At the HSE06 level, Cs8 Ga27 Sb19 (space group #146) shows a calculated least direct gap of 1.05 eV. At the HSE06 level, Au1 Cu1 Si1 Te3 (space group #8) shows a calculated least direct gap of 0.84 eV. At the HSE06 level, B6 Cs4 Sb11 (space group #12) shows a calculated least direct gap of 0.91 eV and a density of 4.27 g/cm³. As measured, Sb2O3 (Pccn) has a band gap of 3.32 eV (powder, UV-Vis diffuse reflectance). According to r²SCAN+rVV10, beta-antimony trioxide has a calculated least direct gap of 2.30 eV.